First-principles data

Cd2SeTe in P3m1 was studied in PBE+D3(BJ), where its lowest zone-center optical phonon frequency (negative if imaginary) equals 25.29 cm⁻¹.
Within PBEsol, double perovskite strontium gallium tantalate in Fm-3m, cubic is found to have a calculated energy band gap of 3.93 eV.
Within optB88-vdW, PtCu2Al in R3m, rhombohedral is found to have a formation energy from the elements of -0.40 eV per atom.
FeCo2Si in Fm-3m, cubic (-0.5% biaxial strain in the (001) plane) was studied in PW91, where its average Fermi velocity equals 2.432 10⁵ m/s and its largest single-site spin moment (m_max) equals 2.636 Bohr magnetons. As measured, unstrained FeCo2Si (L2_1 full Heusler, Fm-3m) has an ordered moment of 2.6 μB (for Fe, 300 K, XMCD at L2).
Within LDA, a 2D slab of MnMgSSe (on the lattice of MnFeSSe) is found to have an average DOS within approximately ±0.2 eV of the Fermi level of 0.495 states/eV per atom, a spin polarization P close to the Fermi level of -27.48 % and a largest single-site spin moment (m_max) of 4.157 Bohr magnetons.
Within PBEsol, barium dichloride in Pnma, orthorhombic (-0.75% biaxial strain in the (100) plane) is found to have a unit-cell parameter a of 7.819 angstrom, a b lattice parameter of 4.640 angstrom, a length of lattice vector c of 9.261 angstrom, a theoretical density of 4.117 g/cm^3, an average distance from each atom to its closest neighbor of 3.065 angstrom and a shortest center-to-vertex distance in the Cl coordination polyhedron of 3.011 angstrom. When BaCl2 (Pnma) is measured, a = 7.878, b = 4.736, c = 9.436 Å (polycrystal, 295 K, X-ray diffraction, on the paper's own axes). When unstrained BaCl2 (Pnma) is measured, the density is 3.82 g/cm³.
Within PBE, SrCaScReO6 in F-43m, cubic (remark: doubtful: it includes the strain energy of another functional's geometry) is found to have a formation energy from the elements of -2.60 eV per atom.
hcp rhenium was studied in PBE, where its average DOS within approximately ±0.2 eV of the Fermi level equals 0.810 states/eV per atom.